## hexagonal LaPd2Ga3 (space group P6/mmm)
MACE-MPA-0 (machine-learned potential) results
volume: 19 Å³/atom
experimental value: volume 18.29 Å³/atom (diffraction)

## trigonal LiZrSe2 (space group P-3m1)
r²SCAN results
volume: 20 Å³/atom

## trigonal GaAlNP (space group P3m1), -1.5% axial strain in the [11-20] direction
GGA-PBEsol results
energy relative to the unstrained cell: 1.384 meV/atom
uniaxial stress, positive in tension: -2.185 GPa

## rhombohedral Sn2O3 (space group R-3), biaxial ε∥ = +1.2%, (0001) plane
rVV10 results
volume: 17 Å³/atom

## rhombohedral ordered In0.75Ga0.25Se (space group R3m), +1.6% axial strain in the [11-20] direction
rVV10 results
volume: 30 Å³/atom

## rhombohedral Cu2ScAlO4 (space group R-3m), superlattice period 1 + 1
PET-MAD-S 1.6 (machine-learned potential) results
elastic constant C44: 32.18 GPa
Poisson's ratio (Hill average): 0.325
longitudinal speed of sound in a polycrystal: 7.194 km/s
transverse speed of sound in a polycrystal: 3.660 km/s
elastic Debye temperature: 543.8 K

## tetragonal MgAuPd2 (space group P4/mmm)
PET-OMat-S (machine-learned potential) results
volume: 16 Å³/atom

## Ni2CuAl3 (space group Cmmm)
DFT-LDA results
energy of formation: -0.6 eV/atom

## trigonal Cd2Hg4STe5 (space group P3m1), +1% axial strain in the [1-100] direction
PBE0 results
remark: doubtful
calculated smallest direct gap: 0.499 eV

## Pb4CdSTe4 (space group R3m), +3.6% shear strain between [11-20] and [1-100]
GGA-PBEsol results
energy relative to the unstrained cell: 2.530 meV/atom
shear stress: 0.746 GPa

## hexagonal SrPdCd (space group P-6m2)
GGA-PBEsol results
elastic constant C33: 43.45 GPa
elastic constant C44: 21.68 GPa
Drude plasma energy (mean over directions): 5.018 eV
Drude plasma energy (in the basal plane): 5.476 eV
Drude plasma energy (along c): 3.944 eV
resistivity times mean free path, ρλ (mean over directions): 15.84 10⁻¹⁶ Ω m²

## rhombohedral ordered HgSe0.4Te0.6 (space group R3m), uniaxial [1-100] strain of +1.5%, laterally clamped
GGA-PBEsol results
calculated band gap: 0.0 eV

## hexagonal Ca2Al3Ge (space group P-6m2)
r²SCAN results
density of states within about 0.2 eV of the Fermi level: 0.424 states/eV per atom
Drude plasma energy (mean over directions): 3.792 eV
Drude plasma energy (in the basal plane): 4.348 eV
Drude plasma energy (along c): 2.306 eV
resistivity times mean free path, ρλ (mean over directions): 20.03 10⁻¹⁶ Ω m²
resistivity times mean free path, ρλ (in the basal plane): 15.49 10⁻¹⁶ Ω m²

## monoclinic Ti3Mo5 (space group C2)
r²SCAN results
mean distance from the Ti site to its 14 nearest neighbours: 2.918 Å

## InGaAlN3 (space group Cm), +1.6% biaxial strain in the (010) plane, other dimensions held
GGA-PBEsol results
energy relative to the unstrained cell: 7.470 meV/atom
mean in-plane stress, positive in tension: 6.397 GPa

## monoclinic HfO2, applied [001]–[010] shear of +3.38%
GW (G0W0 from r2SCAN) results
calculated smallest direct gap: 5.924 eV
experimental value: unstrained HfO2 (monoclinic, P21/c): smallest direct gap 5.61 eV (powder, 300 K, diffuse reflectance)

## Mg6TeS5 (space group Pm)
vdW-DF-cx results
mean electron mass: 0.24 m_e

## orthorhombic TiWRuAl3 (space group Amm2)
r²SCAN results
density: 7.756 g/cm³
mean distance to the nearest neighbour: 2.612 Å
lattice constant a: 4.306 Å
lattice constant b: 3.234 Å
lattice constant c: 12.72 Å
mean distance from the Ru site to its 12 nearest neighbours: 2.779 Å

## SrCdAsI (space group R-3m)
rVV10 results
remark: without LO-TO splitting
top optical phonon: 169 cm-1

## triclinic ordered MgSb0.25As1.75 (space group P1)
PET-OMat-S (machine-learned potential) results
shear modulus (Hill average): 17.74 GPa
Young's modulus (Hill average): 46.42 GPa
highest zone-centre vibration of the computed cell: 295.3 cm⁻¹
energy of mixing from MgSb2 and MgAs2 in the Pna21 structure: 8.357 meV/atom
Poisson's ratio (Hill average): 0.308
longitudinal speed of sound in a polycrystal: 4.219 km/s

## trigonal Ga2AlNSb2 (space group P3m1)
HSE results
density of states within about 0.2 eV of the Fermi level: 0.114 states/eV per atom

## LiNbO2 (space group P63/mmc), -3% uniaxial strain along [11-20], other dimensions held
r²SCAN results
remark: without LO-TO splitting
top optical phonon: 737 cm-1

## cubic BaPt4Cd (space group F-43m), biaxial ε∥ = -1%, (001) plane
r²SCAN results
calculated band gap: 0.0 eV

## orthorhombic NiSi (space group Pnma)
HSEsol results
density of states within about 0.4 eV of the Fermi level: 0.192 states/eV per atom

## monoclinic Pt2Cl5F3 (space group Cm)
HSE results
lowest optical phonon at the zone centre (negative if imaginary): 66.40 cm⁻¹

## NiAgCu3 (space group Imm2), -1.5% biaxial strain in the (001) plane
HSE results
density of states within about 0.2 eV of the Fermi level: 0.278 states/eV per atom
energy relative to the unstrained cell: 2.414 meV/atom
mean in-plane stress, positive in tension: -1.975 GPa

## rhombohedral GaAlAsSb (space group R3m)
LAK results
volume: 27 Å³/atom

## tetragonal SrAuCuGe2 (space group I-4m2), biaxial ε∥ = +1.5%, (001) plane
HSE results
calculated band gap: 0.0 eV

## monoclinic BaY2O3 (space group C2/m)
HSE results
density of states within about 0.4 eV of the Fermi level: 0.306 states/eV per atom

## Rb2K2CdBi2 (space group R-3m)
r²SCAN results
remark: without LO-TO splitting
top optical phonon: 191 cm-1

## hexagonal H (space group P6_3/mmc), at a pressure of 1 GPa
HSE06+D3 results
remark: doubtful: two programs disagree under rVV10
lowest optical phonon at the zone centre (negative if imaginary): -192.7 cm⁻¹

## Rb2BiSbO4 (space group C2)
optPBE-vdW results
volume: 22 Å³/atom